First-principles data

| Formula | Space group | Case | Functional | Remark | Result | expt. |
|---|---|---|---|---|---|---|
| (001)-oriented bcc tantalum surface | - | 10.0 Å film | revPBE+SOC | - | average DOS within approximately ±0.2 eV of the Fermi level 0.917 states/eV per atom | - |
| (001)-oriented rock salt europium monoxide surface | - | 5.1 Å film | LDA | - | magnetic moment per atom 3.50 μ_B/atom | - |
| (010)-oriented ordered Sn0.5Si0.5O2 surface | Cmmm, orthorhombic | 12.9 Å film | PBEsol | - | ionisation energy 7.32 eV | - |
| Fe3PdN | Pm-3m | O substituting for N, 25% O | PBE | - | average DOS within approximately ±0.4 eV of the Fermi level 0.872 states/eV per atom; spin polarization ratio near the Fermi energy -62.70 %; M_tot per cell 32.27 μB; highest spin magnetic moment among all atomic sites 2.594 μB | - |
| ordered Si1.5Ge0.5CO2 | C2, monoclinic | 2D sheet, 2 layers | PBE+D3(BJ) | doubtful | ionisation energy 6.20 eV | - |
| (100)-oriented ordered Al0.5Ga0.5N surface | Pca2_1, orthorhombic | 13.7 Å film | PW91 | - | electron affinity χ 3.57 eV | - |
| rock salt zirconium carbide | Fm-3m, cubic | - | PBE | - | average DOS within approximately ±0.4 eV of the Fermi level 0.164 states/eV per atom; ħω_p (directional average) 3.136 eV; orientation-averaged ρλ product 31.85 10⁻¹⁶ Ω m² | - |
| IrO2 | P42/mnm | (001) surface, 4.8 Å film | LDA | - | average DOS within approximately ±0.2 eV of the Fermi level 1.036 states/eV per atom | - |
| WMo2TaN4 (tungsten molybdenum tantalum nitride) | P-6m2, hexagonal | Mn at the Mo position (Mn_Mo), 1 in 8 | PET-OMat-S (machine-learned potential) | - | substitution energy 0.39 eV | - |
| (11-20)-oriented ordered Cd0.2Zn0.8S surface | R3m, rhombohedral | 7.7 Å film | LDA | - | calculated Eg^dir 2.555 eV | Cd0.2Zn0.8S (alloy, F-43m): band gap = 3.25 eV (film, 190 nm, optical absorption) |
| Au3Cd | Pm-3m | - | PBE | - | E_form -0.13 eV atom⁻¹ | - |
| ordered Hf0.5Zr0.5SnS4 | Pm, monoclinic | 2D sheet, 1 layer | rev-vdW-DF2 | - | directionally averaged hole effective mass (harmonic mean) 0.360 m_0 | - |
| ordered Mg0.4Zn0.6O | Cm, monoclinic | Al at the Zn position (Al_Zn) (site 3 of 3), 1 in 9 | r2SCAN | - | substitution energy -2.45 eV | - |
| Li2La2Ge3 (lithium lanthanum germanide) | Cmcm, orthorhombic | - | LAK | - | volume per atom 22.5 Å3/atom | volume = 21.55 Å³/atom (200 K, diffraction) |
| rutile WO2 | P42/mnm | (001) surface, 5.4 Å film | PBE | - | nearest-neighbor distance averaged over all atoms 1.912 Å; slab thickness between the outermost nuclei 3.919 Å; minimum distance between any two atoms 1.889 Å | - |
| ordered Hg0.5Zn0.5Se0.5Te0.5 | R3m, rhombohedral | - | Stillinger-Weber (force field) | - | volume per atom 27.7 Å3/atom | - |
| ordered InAs0.5Sb0.5 | P3m1, trigonal | neutral In interstitial (In_i), 36-atom cell, from the pure elements | SevenNet-l3i5 (machine-learned potential) | - | energy of formation 1.19 eV | - |
| (100)-oriented ordered Hg0.2Zn0.8Se0.8Te0.2 surface | Imm2, orthorhombic | 4.2 Å film | PBE | - | nearest-neighbor distance averaged over all atoms 2.451 Å; slab thickness between the outermost nuclei 2.894 Å; minimum distance between any two atoms 2.393 Å | - |
| CdBe4Se5 (cadmium beryllium selenide) | I-4m2, tetragonal | (100) surface, 7.4 Å film | PBEsol | - | electron affinity χ 3.62 eV | - |
| ordered In0.75Ga0.25Se | P3m1, trigonal | P at the Se position (P_Se) (site 2 of 4), 1 in 16 | MACE-MPA-0+D3(BJ) (machine-learned potential) | - | substitution energy 1.59 eV | - |
| MoReS3Se | Pm, monoclinic | 2D sheet, 1 layer | rVV10 | - | average DOS within approximately ±0.2 eV of the Fermi level 0.555 states/eV per atom | - |
| ordered NbAs0.5P0.5 | Cc, monoclinic | neutral P interstitial (P_i), 32-atom cell, from the pure elements | PBEsol | - | energy of formation 2.55 eV | - |
| CrMnTe2 | R3m | - | PBE | - | magnetic moment per atom 2.25 μ_B/atom | - |
| HfTaNbC3 | Imm2 | - | PBEsol | - | volume per atom 11.3 Å3/atom | - |
| (11-20)-oriented ordered Ga0.5Al0.5P0.5Sb0.5 surface | P3m1, trigonal | 16.4 Å film | HSE06 | - | calculated Eg^dir 1.096 eV | - |
| WS2 | P63/mmc | sheet, 3 layers | HSE06 | - | electron affinity χ 3.82 eV | WS2 (R3m): electron affinity = 3.62 eV (film, 1 layer, inverse photoemission with UPS) |
| TiSnS2Se2 | P3m1 | P substituting for S (site 2 of 2), 12.5% P | PBE+D3(BJ) | - | average DOS within approximately ±0.4 eV of the Fermi level 0.303 states/eV per atom | - |
| linnaeite (tricobalt tetrasulfide) | - | - | PBEsol | - | average DOS within approximately ±0.4 eV of the Fermi level 0.596 states/eV per atom | - |
| Zr-Ni compound ZrNi | - | thin (001)-oriented layer, about 8 Å thick, with Al for the outermost Ni | PBE | - | average DOS within approximately ±0.2 eV of the Fermi level 0.962 states/eV per atom | - |
| BeZn2S2Te | Imm2 | - | r2SCAN | - | E_form -0.79 eV atom⁻¹ | - |
| Ag-Cu-Al compound Ag2Cu2Al | R3m, rhombohedral | (11-20) surface, 7.0 Å film | PBEsol | - | work function φ 4.36 eV | - |
| Sb2OTe2 | C2/m, monoclinic | 2D sheet, 2 layers | SevenNet-0+D3(BJ) (machine-learned potential) | - | cleavage energy Ecl 0.46 J/m2 | - |